Calculated properties

r²SCAN run on tetragonal Sc₃PdO [I4/mcm, no. 140] finished: ΔH_f = -1.74 eV atom⁻¹
r2SCAN-L run on monoclinic BiSb₃S₂Se₂Te₂ [Pm, no. 6] (remark: doubtful: it includes the strain energy of another functional's geometry) finished: mixing energy relative to Sb₂SSeTe and Bi₂SSeTe in the P21/m structure = 15.07 meV atom⁻¹
HSEsol run on tetragonal SrMnPdAs₂ (1 0 0) [I4̄m2, no. 119], 6.2-Å-thick slab finished: maximum atom-resolved spin moment = 3.987 Bohr magnetons
r²SCAN run on ZrPtCuAl [F-43m], neutral Cu vacancy, 32-atom cell, from the pure elements finished: defect formation enthalpy ΔH_f = -0.03 eV
r²SCAN run on hexagonal MgCu₃Ga₂ [P6₃/mmc, no. 194] finished: a-axis lattice constant = 4.152 Å, lattice parameter c = 11.37 Å
WC run on SrCaScAgTe4 [P2/m] (remark: doubtful: it includes the strain energy of another functional's geometry) finished: mixing energy relative to Ca₂ScAgTe₄ and Sr₂ScAgTe₄ in the P2/m structure = -10.84 meV atom⁻¹
WC run on La2Ni4AuSb3 [P-4m2], Hg substituting for Au, 1 in 4 (remark: doubtful: it includes the strain energy of another functional's geometry) finished: ΔE_sub = 0.10 eV
HSEsol run on orthorhombic VAlF₅ (0 0 1) [Immm, no. 71], 3.8-Å-thick slab finished: maximum atom-resolved spin moment = 2.513 Bohr magnetons
r²SCAN run on tetragonal Sc₅Ag₄Al (1 1 0) [P4/mmm, no. 123], 9.6-Å-thick slab finished: surface energy per unit area = 1.29 J/m²
r²SCAN run on Y3IrO [Cmcm], (100) surface, 3.7 Å film finished: work function = 2.85 eV
SG4 run on orthorhombic CdHgAsBr [Pmma, no. 51], 2D sheet, 1-layer finished: electron affinity = 3.96 eV
r²SCAN run on tetragonal Ti₂Ni₂Cu₂InAl [P4̄m2, no. 115], W(Ti) defect (14-fold site), site fraction 1/8 finished: a-axis lattice constant = 4.240 Å, lattice parameter c = 6.053 Å, average bond length at the dopant site (14 nearest neighbors) = 2.802 Å, volumetric strain based on volume per atom = -0.201 %
N12-SX run on orthorhombic CuBiSF₂ [Cmcm, no. 63] finished: theoretical E_gap = 3.10 eV
vdW-DF-cx run on cubic Sc₂Ir [Fd3̄m, no. 227], Co(Ir) defect, site fraction 1/8 (remark: doubtful: it includes the strain energy of another functional's geometry) finished: ΔE_sub = 1.59 eV
BEEF-vdW run on tetragonal Mn₄Co₅Ni [P4/mmm, no. 123] finished: magnetic moment per atom = 1.81 μB per atom
SG4 run on trigonal FrRb₂Br₃ [P3̄m1, no. 164] (remark: doubtful: it includes the strain energy of another functional's geometry) finished: ΔH_f = -1.75 eV atom⁻¹
r2SCAN+rVV10+SOC run on Ti4Zn [I4/mmm], Nb substituting for Ti (next to 12 Ti), 1 in 20 (remark: doubtful: it includes the strain energy of another functional's geometry) finished: ΔE_sub = 0.11 eV
HSE12s run on rosiaite-type manganese antimonate (112̄0), 7.8-Å-thick slab finished: theoretical E_gap = 1.99 eV [measured: MnSb2O6 (P321): band gap 1.78 eV (nanostructure, photoacoustic spectroscopy)]
HSE run on tetragonal In₃Al₂AsSb₄ (1 0 0) [I4̄m2, no. 119], 4.5-Å-thick slab finished: surface energy per unit area = 0.40 J/m²
GGA-PBEsol run on Nb2MoWPt2Al10 [Fmm2] finished: ΔH_f = -0.44 eV atom⁻¹
AM05 run on monoclinic Ti₂CrN₃ [C2/m, no. 12], Bi(Ti) defect (site 2 of 3), 25% Bi doping finished: density of states within about 0.4 eV of the Fermi energy = 0.467 states/eV per atom, spin polarization near the Fermi level = 23.45 %, total magnetic moment per cell = 4.809 Bohr magnetons, maximum atom-resolved spin moment = 2.363 Bohr magnetons
PET-OMat-S (machine-learned potential) run on B1 aluminum nitride, Li(Al) defect, site fraction 1/27 finished: ΔE_sub = 3.73 eV
r²SCAN run on trigonal In₆N₅As [P3m1, no. 156], V(N)⁰ defect (site 3 of 5), 36-atom supercell finished: theoretical E_LUMO − E_HOMO = 0.000 eV
HSE run on orthorhombic Cd₃Hg₂SeTe₄ [Imm2, no. 44] finished: a-axis lattice constant = 4.593 Å, unit cell dimension b = 4.595 Å, lattice parameter c = 32.28 Å, ρ = 6.473 g/cm³, mean distance to the closest neighbouring atom = 2.794 Å, shortest interatomic distance = 2.700 Å
vdW-DF2 run on tetragonal CoPdNi₂ (1 1 0) [P4/mmm, no. 123], 9.1-Å-thick slab finished: work function = 5.28 eV
DFT-LDA run on monoclinic ScInGa₂N₄ (0 1 0) [C2/m, no. 12], 4.7-Å-thick slab finished: work function = 4.69 eV
mBEEF run on ZrNb2CN2 [P-3m1] finished: density of states within about 0.4 eV of the Fermi energy = 0.376 states/eV per atom
HSE run on tetragonal MoCr₄ [I4/m, no. 87] (remark: doubtful: it includes the strain energy of another functional's geometry) finished: ΔH_f = 0.89 eV atom⁻¹
PET-MAD-S 1.6 (machine-learned potential) run on triclinic ordered V₂Al₀.₅Ga₂.₅ [P1, no. 1] finished: compression modulus = 123 GPa
r2SCAN+rVV10 run on tetragonal MnFe₂Pt₂Ni [P4/mmm, no. 123], Al(Fe) defect (site 3 of 3), site fraction 1/16 (remark: not the ground state) finished: density of states within about 0.4 eV of the Fermi energy = 0.586 states/eV per atom, spin polarization near the Fermi level = -53.00 %, total magnetic moment per cell = 91.22 Bohr magnetons, maximum atom-resolved spin moment = 3.889 Bohr magnetons
GGA-PBEsol run on trigonal LaSnSbO₆ [P312, no. 149] finished: theoretical E_gap = 3.20 eV
HSE run on rhombohedral LiH₃N₃C₃O₃Cl [R3m, no. 160], S(Cl) defect, site fraction 1/4 finished: a-axis lattice constant = 7.726 Å, lattice parameter c = 10.20 Å, average bond length at the dopant site (3 nearest neighbors) = 2.097 Å, volumetric strain based on volume per atom = 1.895 %